CuAl2-type In$_2$Ag
functional: DFT (LDA)
density of states within about 0.2 eV of the Fermi level: 0.378 states/eV per atom

rocksalt LiCl (Fm$\bar{3}$m), -3% biaxial strain in the (110) plane
functional: PET-MAD-S 1.6 (machine-learned potential)
volume: 16 Å³ per atom
experiment: unstrained LiCl (Fm-3m): volume 17.00 Å³/atom (diffraction)

Ni$_2$ScSi$_2$ (I4/mmm)
functional: DFT-PBEsol
density of states within about 0.2 eV of the Fermi level: 0.695 states/eV per atom
shear modulus (Hill average): 64.64 GPa
Young's modulus (Hill average): 170.4 GPa
elastic constant C11: 226.1 GPa
elastic constant C12: 85.88 GPa
elastic constant C13: 137.2 GPa

Si$_2$As$_2$O (Cmc2$_1$)
functional: WC
hole mass (harmonic mean over directions): 0.603 m_e